According to r²SCANh, Cs2TlAgBr6 in Fm-3m has an average volume per atom of 34.5 Å³ per atom. When AgI (F-43m) is measured, the volume is 34.31 Å³/atom (diffraction). At the PBE0 level, zincblende AgI shows an average volume per atom of 36.3 Å³ per atom. Measurements on FeAl (Pm-3m) find a volume of 12.32 Å³/atom (diffraction). According to vdW-DF-cx, FeAl in Pm-3m has an average volume per atom of 11.6 Å³ per atom. When CuGaSe2 (I-42d) is measured, the volume is 21.76 Å³/atom (293 K, diffraction). At the LAK level, chalcopyrite CuGaSe2 shows an average volume per atom of 23.0 Å³ per atom. Experimentally, Mn5O12Si3 (Ia-3d) has a volume of 10.40 Å³/atom (diffraction). At the vdW-DF3-opt2 level, blythite (Mn5O12Si3) shows an average volume per atom of 10.3 Å³ per atom. Experiment gives CuFeS2 (I-42d) a volume of 18.22 Å³/atom (diffraction). According to optB86b-vdW, CuFeS2 in I-42d has an average volume per atom of 17.6 Å³ per atom. Experimentally, Mn2Ti (P63/mmc) has a volume of 13.38 Å³/atom (diffraction). At the revPBE level, Mn2Ti in P63/mmc shows an average volume per atom of 12.9 Å³ per atom. In the lab, NiTa2O6 (P42/mnm) shows a volume of 11.33 Å³/atom (diffraction). At the optB86b-vdW level, NiTa2O6 in P42/mnm shows an average volume per atom of 11.4 Å³ per atom. Measurements on PbPd3 (Pm-3m) find a volume of 16.16 Å³/atom (diffraction). According to HSE06, L12 PbPd3 has an average volume per atom of 16.8 Å³ per atom. In the lab, CdTm (Pm-3m) shows a volume of 24.21 Å³/atom (diffraction). At the r²SCAN level, CsCl-type CdTm in Pm-3m shows an average volume per atom of 24.7 Å³ per atom. As measured, TiRh (P4/mmm) has a volume of 14.95 Å³/atom (diffraction). At the PBEsol level, TiRh in P4/mmm shows an average volume per atom of 14.4 Å³ per atom. At the PBEsol level, S4Sc2Zn thiospinel shows an average volume per atom of 20.1 Å³ per atom. As measured, CMgO3 (R-3c) has a volume of 9.32 Å³/atom (diffraction). At the HSE06 level, calcite-type CMgO3 shows an average volume per atom of 9.3 Å³ per atom. Experiment gives Ba3O8V2 (R-3m) a volume of 15.79 Å³/atom (diffraction). According to B3LYP, palmierite-type Ba3O8V2 has an average volume per atom of 16.5 Å³ per atom. Measurements on Cu2CdGeS4 (Pmn21) find a volume of 19.85 Å³/atom (diffraction). According to r²SCAN0, wurtzite-stannite Cu2CdGeS4 in Pmn21 has an average volume per atom of 19.8 Å³ per atom. Experimentally, Bi2I4O13 (P212121) has a volume of 15.62 Å³/atom (163 K, diffraction). At the r²SCAN+D4 level, Bi2I4O13 in P212121 shows an average volume per atom of 15.6 Å³ per atom.